Au$_{2}$Th in P6/mmm, (11$\bar{2}$1) facet / GGA-PBE / specific surface energy 1.21 J/m2
Cu$_{2}$Ge$_{5}$Se$_{12}$ in I$\bar{4}$ / r²SCAN / volume 26.0 Å³/atom
B-doped diamond (C) grown at 1100 °C with a dopant concentration of 10^19.6 cm⁻³ / VASP (PBEsol with hybrid band edges) / log₁₀ of the hole density in cm⁻³ 17.48 / log10 of the solubility limit in cm⁻³ 18.23 / supersaturation Δμ 0.617 eV
AgPdPt in Imm2, (015) facet / r²SCAN / specific surface energy 1.37 J/m2
ZnB2S4 in P21 / r²SCAN / density 3.22 g/cm^3 / energy relative to competing phases 97 meV per atom / cohesion energy 4.20 eV per atom
half-Heusler NiSbV, (110) facet / learned potential, on a structure that it relaxed and DFT didn't / ΔE_H* (MLFF energy and relaxation, not DFT-relaxed) -0.71 eV / ML-potential ΔE$_{ads}$(OH) on the ML-relaxed, not DFT-relaxed, structure -1.53 eV / H adsorption energy minus OH adsorption energy from a machine-learned potential (geometry optimised with that potential, not DFT) 0.82 eV
Au$_{3}$BaCa$_{2}$ in Cmcm / GGA-PBE / net magnetization 0.00 μ_B/atom
FNZr in P4/nmm / HSE06+D3 / volume 13.3 Å³/atom
YScPd2 in Fm-3m, (110) surface / r2SCAN+rVV10 / electron work function 3.39 eV
BaCsGaTe$_{3}$ in Cmcm / r2SCAN+rVV10 / density 4.73 g/cm^3 / energy relative to competing phases 84 meV per atom / cohesion energy 3.48 eV per atom
F$_{2}$O$_{3}$Pt$_{2}$ in C2/c / r²SCAN / computed band-gap energy 0.00 eV
orthorhombic GeS / HSE06+D3 / net magnetization 0.00 μ_B/atom
AlMoTi$_{2}$ in P4/mmm / r²SCAN / volume 16.1 Å³/atom
CsNbS$_{4}$Ta in Pmm2, (010) facet / r²SCAN / specific surface energy 0.30 J/m2
Be$_{2}$La$_{2}$O$_{7}$Sn in P$\bar{4}$2$_{1}$m / r²SCAN / density 5.65 g/cm^3 / energy relative to competing phases 68 meV per atom / cohesion energy 6.20 eV per atom
10^15.5 cm⁻³ Mg-doped InP from growth at 600 °C and anion share 0.7 / HSE (33% exact exchange) defect energies in mass action / log₁₀ of the hole density in cm⁻³ 15.50
CuLaPbS$_{3}$ in Pnma / r2SCAN+rVV10 / net magnetization 0.00 μ_B/atom
Cu$_{7}$Pd in Im$\bar{3}$m / GGA-PBE / volume 12.5 Å³/atom
Au contact to InP(110) with 2 monolayers of interfacial MgS / GGA-PBEsol / log₁₀(midgap DOS) 13.30 per eV and cm² / ideal work of separation 1.21 J/m2 / pinning factor S 0.48
Ba$_{2}$CuIO$_{2}$ in C2/m / r2SCAN+rVV10 / volume 29.2 Å³/atom [measured: Ba2CuIO2 (P21/m): volume 28.10 Å³/atom (diffraction)]
10^18.33 cm⁻³ Be-doped GaAs from growth at 500 °C and anion share 0.5 / HSE (33% exact exchange) defect energies in mass action / log₁₀ of the hole density in cm⁻³ 18.33 / supersaturation Δμ -0.287 eV
O$_{4}$Tl$_{2}$Zn$_{3}$ in C2/c / r2SCAN+rVV10 / net magnetization 0.00 μ_B/atom
SiC: 4H-SiC with 3 Cl and 1 Si added, in charge state +2, structure d86e7b / our DFT code (PBEsol) / relative energy (starting structure = 0) 0.39 eV
α-Li$_{2}$O, gap: G0W0, wavelength: 589, thickness: 500 / r2SCAN with independent particles and G0W0's gap / electronic contribution to the relative permittivity at the independent-particle level 2.43 [measured: electronic permittivity 2.68 (infrared reflectivity)]
P$_{6}$S$_{2}$Si$_{7}$ in P2/m / r²SCAN / density 1.94 g/cm^3 / energy relative to competing phases 46 meV per atom / cohesion energy 4.18 eV per atom
Cu3Pt/Re/Ru(0001) at −1.7% strain, 250 °C / VASP (RPBE) / minimum site-exchange energy with the second layer 1.84 eV / adsorption energy of CO -1.59 eV / metal–CO stretching frequency for on-top CO 466 cm^-1 / C–O stretching frequency of atop CO 2057 cm^-1
Pr$_{3}$Pt$_{2}$ in R$\bar{3}$, H interstitial defect / r²SCAN (remark: 4f moments left out) / E$_{b}$ of one added H atom 0.94 eV / lattice volume expansion due to a single hydrogen interstitial -2.6 Å^3 / change in total magnetic moment of the cell on adding one H atom 0.00 μ_B
N$_{2}$S$_{2}$Tb$_{2}$Ti in I4/mmm / r²SCAN / density 6.85 g/cm^3 / energy relative to competing phases 26 meV per atom
Co$_{2}$P in Pnma / r²SCAN / maximum magnetic moment on an individual atom 1.23 μ_B / magnetization 0.00 T / magnitude of the spin polarisation P at the Fermi energy 0.0 % / energy change from FM to the most stable non-FM ordering -29 meV per magnetic atom
BLu in Cmcm / GGA-PBE / formation energy -0.41 eV per atom
cristobalite-type AsBO$_{4}$ / r2SCAN+rVV10 / computed band-gap energy 5.49 eV
zinc blende HgSe, (100) facet, another cut of the same face / r²SCAN / specific surface energy 1.10 J/m2